At the GGA-PBE level, Nb₂CaBaO₆ [#47] (on the lattice of BaCaTi2O6) shows a density of electronic states g(E) within roughly 0.2 eV on either side of the Fermi level of 0.221 states/eV per atom.
According to r²SCAN, B20 RhSi [P213] has a mean atomic volume of 12.8 Å3/atom. Experiment gives RhSi (P21/c) a volume of 13.04 Å³/atom (diffraction).
At the PET-OMat-S (machine-learned potential) level, Ga₂In₂P₃As [#8] (on the lattice of In2Ga2P3Sb) shows a lowest optical-branch frequency at the BZ center (negative for an imaginary mode) of 53.02 cm-1.
According to r²SCAN, wurtzite-stannite Cu₂MgSiSe₄ has an a-axis lattice constant of 7.949 Å, a cell length b of 6.783 Å, a cell length c of 6.513 Å, a density ρ of 4.685 g/cm3, an average distance from each atom to its closest neighbor of 2.356 Å and a shortest Mg–X distance (X in the first shell) of 2.555 Å. Experimentally, Cu2MgSiSe4 (Pmn21) has a = 7.953, b = 6.797, c = 6.507 Å (single crystal, 293 K, single-crystal X-ray diffraction, on the paper's own axes) and a density of 4.676 g/cm³ (orthorhombic, single crystal, calculated from X-ray cell).